DFT results

Crystal	Space group	System	measured	Functional	Remark	Result
LaHg2	P6/mmm, No. 191	-	-	r²SCAN	-	lowest optical phonon at the zone centre (negative if imaginary) 44.20 cm⁻¹
NbSe2	-	sheet, -0.5% biaxial strain in its plane	-	LDA	-	density of states within about 0.2 eV of the Fermi level 0.926 states/eV per atom; energy relative to the unstrained cell 0.665 meV/atom; mean in-plane stress, positive in tension -0.665 N/m
Rb2PbZnBr6	P4/mmm, No. 123	at p = 1.5 GPa	-	GGA-PBE	-	lattice constant a 5.676 Å; lattice constant c 10.78 Å; density 4.413 g/cm³; mean distance to the nearest neighbour 2.888 Å
CdHg2Te3	C2, No. 5	uniaxial [100] strain of -1.5%	-	HSE06@PBE	-	calculated smallest direct gap 1.432 eV
GeSSe	Cc, No. 9	-	-	LDA	-	volume 23.5 Å³/atom
Mn3FeGe4	R3, No. 146	at p = 4 GPa	-	GGA-PBE	-	volume 12.9 Å³/atom
Li2BiCl5	I4/m, No. 87	-	-	HSE06@PBE	-	calculated band gap 3.05 eV
AuAg2Sn	Pmm2, No. 25	(010)-plane biaxial strain: -0.8%	-	PET-OMAD-S (machine-learned potential)	-	energy relative to the unstrained cell 0.673 meV/atom; mean in-plane stress, positive in tension -0.745 GPa
SrAl2HfO6	R32, No. 155	at p = 8 GPa	-	SevenNet-l3i5 (machine-learned potential)	-	volume 9.9 Å³/atom
epsilon-FeSi	P213, No. 198	at p = 4 GPa	FeSi (cubic B20, P213) at ambient pressure: highest zone-centre phonon = 436 cm⁻¹ (Raman scattering)	MACE-MPA-0 (machine-learned potential)	without LO-TO splitting	highest zone-center phonon 402 cm-1
beta-NiMn	-	-	-	PET-OMat-S (machine-learned potential)	-	formation energy -0.07 eV/atom
CaHoPd2	Fm-3m, No. 225	(001)-plane biaxial strain: +1.5%	-	GGA-PBE	not the ground state	calculated band gap 0.00 eV
hexagonal FeTe	-	-	volume = 17.67 Å³/atom (diffraction)	GGA-PBE	doubtful	volume 17.3 Å³/atom
RuNiGeSi	Pmn21, No. 31	uniaxial [100] strain of -1%	-	GGA-PBEsol	-	energy relative to the unstrained cell 0.835 meV/atom; uniaxial stress, positive in tension -1.863 GPa
orthorhombic CaF2	-	-	-	GGA-PBE	doubtful: it includes the strain energy of another functional's geometry	energy relative to the fluorite structure 52.77 meV/atom
CuCdInO3	P3m1, No. 156	-	-	PBEsol+D3	-	density of states within about 0.2 eV of the Fermi level 0.369 states/eV per atom
alpha-cristobalite GeO2	P41212, No. 92	-2.4% (001) biaxial strain, out-of-plane dimension fixed	-	GGA-PBE	-	energy relative to the unstrained cell 3.395 meV/atom; mean in-plane stress, positive in tension -1.224 GPa
MnCoPd3Ni3	P-4m2, No. 115	-3% (001) biaxial strain, out-of-plane dimension fixed	-	r²SCAN	-	magnetic moment 1.14 μB/atom
InGaBi2	R3m, No. 160	(0001)-plane biaxial strain: +0.8%	-	LDA	-	calculated band gap 0.00 eV
VOCl	-	sheet, +1% biaxial strain in its plane	-	r²SCAN	-	ionization potential 5.83 eV
EuBi2O4Br	P4/mmm, No. 123	+2.4% (001) biaxial strain, out-of-plane dimension fixed	-	GGA-PBE	-	largest spin moment on one atom 6.021 μB; energy relative to the unstrained cell 12.75 meV/atom; mean in-plane stress, positive in tension 4.675 GPa
demicheleite-(Cl) (BiSCl)	Pnma	-	volume = 25.79 Å³/atom (diffraction)	PBE+D3(BJ)	-	volume 25.2 Å³/atom
CsSrWNbO6	F-43m, No. 216	-	-	SevenNet-l3i5 (machine-learned potential)	without LO-TO splitting	highest zone-center phonon 594 cm-1
AgLiTa2S6	Cmmm, No. 65	at p = 1.5 GPa	-	GGA-PBEsol	-	volume 19.1 Å³/atom
SiO2	Cmce	-	SiO2 (P42/mnm): optical gap = 8.75 eV (single crystal, 290 K, optical absorption threshold)	HSE06@PBE	-	calculated smallest direct gap 7.195 eV
PbCdS2	I4/mcm, No. 140	cell parameters taken from PbHgS2	-	PBE0	-	calculated band gap 1.11 eV
Ga3AlP2As2	Pm, No. 6	(001)-plane biaxial strain: +1.6%	-	GFN1-xTB (tight binding)	-	energy relative to the unstrained cell 4.480 meV/atom; mean in-plane stress, positive in tension 1.967 GPa
MnPdNi2	P4mm, No. 99	-	-	GGA-PBE	-	magnetic moment 1.34 μB/atom
LaFe3B4O12	C2, No. 5	-	-	PBE+U	-	formation energy -2.59 eV/atom
ZrNiAl	P-62m	-	-	PET-MAD-S 1.6 (machine-learned potential)	-	volume 15.9 Å³/atom
GeSiC2	P-6m2, No. 187	-	-	rev-vdW-DF2	-	lattice constant a 3.167 Å; lattice constant c 7.081 Å; density 3.368 g/cm³; mean distance to the nearest neighbour 1.829 Å
BaSrF4	P4/nmm	-	-	GGA-PBEsol	doubtful	calculated band gap 6.68 eV